First-principles data

compound; space group; system; observed; method; result
Zr3NbCo8; No. 160; (11-23) face; -; DFT-r2SCAN; surface energy σ 2.46 J m⁻²
Th5CSb3; No. 193; (21-30) face; -; DFT-r2SCAN; E_vac − EF 3.61 eV
Bi2Pt2O7; Fd-3m; -; volume = 12.68 Å³/atom (diffraction); r2SCANh; V/N 12.7 A^3/atom
BiIn3Te2; No. 139; (110) face; -; r2SCAN+rVV10; E_vac − EF 4.35 eV
Fe5Zn4; No. 139; -; -; DFT-r2SCAN; "intermediate-to-maximum principal plasma frequency ratio 0.96; total solar absorptance of a smooth, flat surface 34 %; visible light transmission (VLT) at 10 nm film thickness 30 %; negative of the ratio of the real to the imaginary part of the permittivity at 633 nm 0.51; reflectance (633 nm) 62 %; ΔR between polarizations at 633 nm 2 points"
MgV2(AsO4)2F2; No. 1; -; -; r2SCAN+U; "calculated density 3.96 g cm⁻³; decomposition energy (negative if stable) 49 meV per atom"
Ca2HfO4; No. 55; -; -; r2SCAN0; "calculated smallest direct band-gap energy Eg,dir 6.58 eV; calculated density 5.89 g cm⁻³; decomposition energy (negative if stable) 2 meV per atom"
LaY3S6; No. 11; temperature: 300, mass of: Y, mass: 45.0; -; Boltzmann equation in r2SCAN+rVV10, with Y's mass set to 45; "orientation-averaged phonon thermal conductivity at 300 K from the Boltzmann transport equation using r²SCAN and a modified mass for one element 3.91 W/(m·K); maximum directional κL at 300 K from the r2SCAN phonon Boltzmann transport equation with one element's mass modified 5.40 W/(m·K); lowest directional κL at 300 K (r2SCAN, phonon BTE, mass of one element altered) 2.68 W/(m·K); lattice thermal conductivity anisotropy κ_max/κ_min at 300 K with one element's mass changed (BTE, r2SCAN) 2.01; r2SCAN BTE isotope-pure κph at T = 300 K, averaged over directions, with one element assigned a different mass 3.92 W/(m·K); average phonon linewidth-to-frequency ratio at 300 K from the r2SCAN Boltzmann transport equation with the mass of one element modified 1.22 %"
alpha-zinc pyrovanadate; -; -; -; DFT-r2SCAN; "κL along a at 300 K (BTE, r2SCAN) 2.37 W/(m·K); κL along b at 300 K (r2SCAN, phonon BTE) 2.06 W/(m·K); κL along c at 300 K (r2SCAN-BTE) 2.70 W/(m·K); phonon mean free path at which the normalized cumulative κL reaches 0.5 (BTE with r2SCAN, T = 300 K) 22.8 nm; κL (avg., isotopically pure, 300 K, r2SCAN-BTE) 2.40 W/(m·K); 4ph scattering rate Γ_4ph normalised by the total rate for heat-carrying modes at 300 K (BTE with r2SCAN force constants) 24.5 %"
ZrW4O12; No. 14; -; -; r2SCAN+rVV10; formation energy per atom -2.41 eV/atom
Sr3Ga2O6; No. 139; -; -; MPB, on r2SCAN with the gap of HSE06; lower wavelength bound of a waveguide's anomalous-dispersion regime 735 nm
MnSn; No. 191; -; -; DFT-r2SCAN; "calculated density 7.18 g cm⁻³; decomposition energy (negative if stable) 10 meV per atom; atomization energy per atom 3.29 eV/atom; electronic DOS g(EF) 0.41 per eV per atom"
μ-Nb6Fe7; No. 166; -; -; r2SCAN+DMFT at 600 K with a fixed double counting, paramagnetic, with an assumed rate for phonons; ρ_DMFT(600 K) 72 micro-ohm cm
Ti6ON2; No. 162; -; -; DFT-r2SCAN; net spin moment 0.00 μB per atom
Pt3Bi2Se2; No. 199; -; -; DFT-r2SCAN; V/N 22.8 A^3/atom
SrAgTeF; P4/nmm; -; -; r2SCAN+rVV10; compression modulus 55 GPa
Sc3SiC3; No. 63; -; -; r2SCAN, from the Fermi surface; ⟨ωp⟩ 2.53 eV
Ca3Ti2O7; No. 36; gap: G0W0, wavelength: 193, period: 100, width: 30, height: 150; -; Meep, on r2SCAN with the gap of G₀W₀@r2SCAN; "wire grid polarizer contrast ratio at 193 nm 37.5 dB; WGP transmission T (λ = 193 nm) 25 %"
Tl2V3O8; P4bm; -; -; r2SCAN+U; "calculated density 5.29 g cm⁻³; decomposition energy (negative if stable) -16 meV per atom"
2H-stannic sulfide; -; -; -; AMSET without the carriers' screening of phonons (r2SCAN's bands fitted to HSE06's, with spin-orbit coupling); "POP share of the total electron scattering rate at 900 K (pure crystal) 88 %; best-to-worst-axis S²σ ratio at 900 K from AMSET, at the electron concentration that maximizes the best-axis S²σ 6.2; maximum n-type power factor along the best axis at 900 K (AMSET) 28.5 μW/(cm K²); electrical conductivity at an electron concentration of 10¹⁹ cm⁻³ and 900 K (AMSET) 20 S/cm; μn from AMSET at 900 K and 10¹⁹ electrons/cm³ 12 cm²/Vs"
hcp Ru; P63/mmc; (0001) surface; -; DFT-r2SCAN; surface energy σ 2.84 J m⁻²
pyrite-type palladium diarsenide; -; -; -; r2SCAN with the coupling to phonons; electronic specific heat coefficient γ calculated with r2SCAN 1.14 mJ/(mol K²)
Si(NH2)2F2; No. 12; -; -; r2SCAN+D4; "calculated density 2.42 g cm⁻³; decomposition energy (negative if stable) -3 meV per atom"
Cu2GaAlO4; P-3m1; -; CuAl0.5Ga0.5O2 (alloy, R-3m): band gap = 2.84 eV (optical absorption); DFT-HSE06; calculated band gap 2.89 eV